Simulation summary

* Ru2Rh3CoAl6 (space group I4/mmm), neutral point defect Ru_Al (next to 2 Co, 4 Rh and 2 Ru), 24-atom supercell: r²SCAN mean outward shift of the defect site's first shell of neighbours 0.021 Å, largest shift of a host atom 0.071 Å
* Nb5GaSn2 (space group C2/c): HSE calculated band gap 0.00 eV [experiment: Nb5GaSn2 (I4/mcm): band gap 0 eV (a metal, no gap)]
* Ni2FeTaO6 (space group R3): GGA-PBEsol largest spin moment on one atom 3.696 μB
* ScPt2Zn (space group P6_3/mmc): GGA-PBEsol (remark: without LO-TO splitting) highest zone-center phonon frequency 223 cm⁻¹
* Nb4NiAs (space group P4/mcc), Ti substituting for Nb, 1 in 16: GGA-PBEsol substitution energy -0.32 eV
* Ca6NbO8 (space group Fm-3m), neutral point defect O_i, 30-atom supercell: r²SCAN largest shift of a host atom 0.359 Å
* BaRh2Zn (space group R3m): GGA-PBEsol density of states within about 0.4 eV of the Fermi level 0.841 states/eV per atom
* Ag3SiTe4 (110) (space group Pmn2_1), 11.3-Å-thick slab: HSE (remark: doubtful: it includes the strain energy of another functional's geometry) surface energy 0.14 J/m²
* Ta3VFe4P4 (space group Pm): r²SCAN volume 12.2 Å³ per atom
* Ca3AuAl3Ge2 (space group P31m): v2-sregTM density of states within about 0.4 eV of the Fermi level 0.209 states/eV per atom
* HfTiNi2Cu2Ga2 (space group P-4m2), neutral point defect Vac_Cu, 32-atom supercell: r²SCAN (remark: doubtful: the result may have an error that comes from the set-up or the analysis) mean outward shift of the defect site's first shell of neighbours -0.043 Å
* W3S5Te (space group Cm): PET-OMat-S+D3(BJ) (machine-learned potential) formation energy -0.79 eV per atom
* Ti4N2PSb (space group P-6m2), neutral point defect Ti_Sb, 32-atom supercell: HISS density of states within about 0.4 eV of the Fermi level 0.383 states/eV per atom
* Rh3In3Ga (space group R-3m): HSE density of states within about 0.4 eV of the Fermi level 0.415 states/eV per atom
* MoWMnAl (space group F-43m): PBEsol+DMFT largest lasting moment of a d shell in the paramagnet 2.115 μB, largest instantaneous moment of a d shell 2.767 μB
* Ti2NbRu6Al3 (space group P-3m1), neutral Al-on-Ru antisite (next to 4 Al, 1 Nb and 3 Ti), 36-atom cell: r²SCAN mean outward shift of the defect site's first shell of neighbours 0.096 Å, largest shift of a host atom 0.117 Å
* CaMnFeGe2 (space group I-4m2): LDA density of states within about 0.2 eV of the Fermi level 0.681 states/eV per atom, spin polarisation near the Fermi level -33.87 %, largest spin moment on one atom 2.052 μB
* La5Y3S8 (space group R-3m), Ba substituting for La (site 1 of 3), 1 in 10: PET-OMat-S (machine-learned potential) substitution energy 0.98 eV
* FePtPdNi (11-20) (space group R3m), 6.7-Å-thick slab: r²SCAN density of states within about 0.2 eV of the Fermi level 0.806 states/eV per atom, spin polarisation near the Fermi level -53.85 %, largest spin moment on one atom 3.356 μB
* Cs2Sr4BiSbO10 (space group C2/m): r²SCAN density 5.955 g/cm³, mean distance to the nearest neighbour 2.263 Å, lattice constant a 7.700 Å, lattice constant b 11.39 Å, lattice constant c 7.704 Å, β of the conventional cell 114.0 °
* Ge2SSe (space group Pmc2_1), 2D sheet, 3 monolayers: LDA cleavage energy 0.52 J/m²
* Nb3WMo4 (space group P4/mmm): TM density of states within about 0.4 eV of the Fermi level 0.587 states/eV per atom
* ZrTiV2N4 (space group R-3m): HSE formation energy -1.36 eV per atom
* silver pyrotungstate (Ag2W2O7) (space group P-1): r²SCAN+rVV10 calculated widest gap near the Fermi level 1.784 eV, calculated gap between filled and empty levels 1.784 eV
* Al5P4Sb (space group Cm), neutral point defect P_i, supercell size: 30 atoms, reference: pure elements: LDA (remark: doubtful: it includes the strain energy of another functional's geometry) formation energy 2.48 eV
* Ba3Zr2TiO9 (space group P-3m1), point defect Gd_Ba (site 2 of 2), site fraction 1/9: HSE calculated widest gap near the Fermi level 4.186 eV, calculated gap between filled and empty levels 0.000 eV
* SrHN (space group Cmcm): optB88-vdW hole mass (harmonic mean over directions) 0.547 m_e
* indium gallium zinc oxide (InGaZnO4) (space group R3m), (11-20) slab, 5.0-Å-thick slab: HSE06+D3(BJ) (remark: doubtful: the cells may differ in a second way, such as a distortion that only some of them made, so their differences needn't come from the stated change) ionization potential 6.79 eV
* Mg2Zn2S3Se (space group Pm), neutral point defect Se_S (site 1 of 3), 32-atom supercell: GGA-PBEsol calculated widest gap near the Fermi level 2.223 eV, calculated gap between filled and empty levels 2.223 eV
* Nb2B3 (001) (space group Cmcm), 6.2-Å-thick slab: r²SCAN density of states within about 0.2 eV of the Fermi level 0.347 states/eV per atom
* RhPt8Pd2 (100) (space group C2/m), 13.6-Å-thick slab: GGA-PBEsol surface energy 2.16 J/m²
* HfPd2P2 (11-20) (space group P-3m1), 5.8-Å-thick slab: GGA-PBEsol work function 4.71 eV